Computed values

compound	space group	system	theory	remark	result	experimental value
Y2ScIrIn3Sn2	Amm2	-	MS-PBEl	-	density of states within about 0.2 eV of the Fermi energy 0.292 states/eV per atom	-
Mn2Ag	I4/mmm	-	r2SCAN+rVV10	not the ground state	density of states within about 0.2 eV of the Fermi energy 0.837 states/eV per atom; avg. Fermi velocity vF 3.668 10⁵ m/s; spin polarization P close to the Fermi level -61.14 %; maximum site-projected spin moment 3.744 μB	-
zinc sulfide	P6_3mc	pressurized to 10 GPa	r2SCAN	-	volume per atom 18 Å³ per atom	ZnS (16-layer polytype, P63mc) at ambient pressure: volume = 19.78 Å³/atom (diffraction)
Ca2MgCo2	Immm	-	PBEsol	-	net magnetization 0.3 μB/atom	-
Ti2Ta3Si4	P2_1/c	-	PET-OMat-S (machine-learned potential)	-	lowest optical phonon frequency at Γ (imaginary shown as negative) 99.80 cm⁻¹	-
TaW2S6	Cm	ε_[010] = +0.8%, uniaxial	rev-vdW-DF2	-	volume per atom 18 Å³ per atom	-
Te4As3PSe2	Cm	-	MACE-MPA-0+D3(BJ) (machine-learned potential)	-	incompressibility 33 GPa	-
Na2NiCrF7	Imma	ε_biax = -1.5% in the (001) plane, all other strains zero	PBEsol	-	electron effective mass 2.44 m_0	-
LuAu2	P6/mmm	+3.6% uniaxial strain along [0001], other dimensions held	PBEsol	-	lowest optical phonon frequency at Γ (imaginary shown as negative) 45.29 cm⁻¹	-
SrMg2Au2Pb2	R-3m	lattice parameters set to SrMg2Au2Sn2 values	rSCAN	-	calculated bandgap 0.0 eV	-
SbCr2AlO6	R3	-	PBEsol+U	-	maximum site-projected spin moment 2.914 μB	-
Cu5Si	P-62m	-	WC	-	density of states within about 0.2 eV of the Fermi energy 0.315 states/eV per atom	-
Ag2HgSiSTe3	Cm	-	TASK	-	calculated bandgap 1.0 eV	-
MnRh2S4	Fd-3m	-	PBEsol	-	ΔHf -0.6 eV atom⁻¹	-
Ti3Fe4Sn	P4/mmm	on the lattice of Ti3Fe4Ga	PBEsol	-	reflectance at 589 nm 58.65 %; n at 589 nm 4.668; k (589 nm) 3.610; n at 193 nm 1.221; k (193 nm) 2.578	-
molybdenum dioxide	Pbcn	-	BLYP	-	density of states within about 0.4 eV of the Fermi energy 0.397 states/eV per atom	-
K5AgO2Po	P4/mmm	-	AM05	-	volume per atom 31 Å³ per atom	-
Ba2Cu2MnO2Se2	I4/mmm	-	r2SCAN	-	calculated bandgap 0.0 eV	-
Pb2ScBiO6	Fm-3m	-	WC	doubtful	hole effective mass (harmonic mean over directions) 1.548 m_0	-
ordered TaGa0.75Al0.25	Pmm2	under uniaxial strain of +1.5% in the [001] direction, other dimensions fixed	r2SCAN	-	average distance from each atom to its closest neighbor 2.540 Å; d_min(Ga–first shell) 2.431 Å; distance from Ga to its farthest first-shell neighbor 2.971 Å	-
Ti2Mo2Ru	I4/mmm	+2.4% uniaxial strain along [100]	r2SCAN	-	density of states within about 0.2 eV of the Fermi energy 0.491 states/eV per atom; elastic strain energy 9.202 meV per atom; σ (uniaxial, tension positive) 8.424 GPa	-
Sr4Mg4Ga3Sn	Pm	-	r2SCAN	-	density of states within about 0.4 eV of the Fermi energy 0.568 states/eV per atom	-
antimony trioxide	P6_3mc	pressurized to 4 GPa	r2SCAN	-	volume per atom 13 Å³ per atom	Sb2O3 (Fd-3m) at ambient pressure: volume = 17.10 Å³/atom (diffraction)
HfSn2S5Se	Cm	pressurized to 0.5 GPa	HSE06	-	calculated bandgap 1.4 eV	-